{"formula": "Ge3Si7", "sg": "Cm", "case": "+1% biaxial strain parallel to (100)", "xc": "PBE", "longest Ge–neighbour distance in the first coordination sphere [Å]": 2.473, "strain component in the direction normal to (100) [%]": -0.474}
{"formula": "HfNb4N5", "sg": "I4/mmm", "case": "+1.5% [001] uniaxial strain", "xc": "PBE", "calculated band gap E_g [eV]": 0.00}
{"formula": "SrMgCuBi2", "sg": "P3m1", "xc": "RPBE", "formation energy per atom [eV/atom]": -0.30}
{"formula": "ScCu2InO4", "sg": "P-3m1", "case": "-2% [1-100] uniaxial strain", "xc": "MACE-MPA-0+D3(BJ) (machine-learned potential)", "strain energy E_s [meV/atom]": 2.549, "uniaxial tensile stress (negative in compression) [GPa]": -3.024}
{"formula": "In3P2As", "sg": "I-4m2", "xc": "PBE+D3(BJ)", "minimum optical phonon frequency ω_min at the Γ point (imaginary modes negative) [1/cm]": 51.66}
{"formula": "CdHgS2", "sg": "R3m", "xc": "r2SCAN", "atomic volume [Å³/atom]": 25.8}
{"formula": "Nb3MoS8", "sg": "Pmm2", "case": "+2% [001] uniaxial strain", "xc": "GFN1-xTB (tight binding)", "remark": "doubtful: it relaxed to a cell whose proportions differ from the given one's by over 8%", "density of states N(E) averaged over approximately E_F ± 0.4 eV [states/eV per atom]": 0.718, "strain energy E_s [meV/atom]": 2.022, "uniaxial tensile stress (negative in compression) [GPa]": 1.854}
{"formula": "CaAgAs", "sg": "P63/mmc", "case": "+2% uniaxial strain along [11-20]", "experiment": "unstrained CaAgAs (P-62m): volume 21.32 Å³/atom (diffraction)", "xc": "PBEsol", "atomic volume [Å³/atom]": 21.8}
{"formula": "HfZrTiN3", "sg": "Imm2", "case": "-0.8% biaxial strain parallel to (001)", "xc": "PBE", "density of states N(E) averaged over approximately E_F ± 0.2 eV [states/eV per atom]": 0.391, "strain energy E_s [meV/atom]": 2.399, "average in-plane stress (tensile positive) [GPa]": -4.159}
{"formula": "2H-GaAs", "case": "+3% biaxial strain parallel to (0001)", "xc": "PBE", "strain energy E_s [meV/atom]": 17.60, "average in-plane stress (tensile positive) [GPa]": 3.842}
{"formula": "PbZnSe2", "sg": "P3m1", "xc": "rev-vdW-DF2", "calculated minimum direct band gap [eV]": 1.319}
{"formula": "HfSSe", "sg": "P-3m1", "experiment": "a = 3.682 Å (CdI2 type)", "xc": "PBE+D3(BJ)", "density ρ [g/cm³]": 6.985, "mean nearest-neighbour (NN) spacing [Å]": 2.605, "cell parameter a [Å]": 3.660, "c-axis lattice parameter [Å]": 11.87, "average of the 6 shortest interatomic distances from the Hf site [Å]": 2.605}
{"formula": "InGaZnO4", "sg": "R3m", "xc": "BLYP", "harmonic mean of the directional hole effective masses [mₑ]": 0.935}
{"formula": "CuPt-ordered InGaP2", "sg": "R3m", "case": "+2% biaxial strain in the (0001) plane", "experiment": "unstrained InGaP2 (R3m): band gap 1.8 eV (spontaneously ordered sample, approximate value)", "xc": "HSE06@PBE", "calculated band gap E_g [eV]": 0.99}
{"formula": "Cu7Ni", "sg": "Fm-3m", "xc": "GFN1-xTB (tight binding)", "minimum optical phonon frequency ω_min at the Γ point (imaginary modes negative) [1/cm]": 73.84}
{"formula": "ZrSiS", "sg": "P4/nmm", "case": "-0.8% [100] uniaxial strain", "xc": "PBE", "minimum optical phonon frequency ω_min at the Γ point (imaginary modes negative) [1/cm]": 127.7}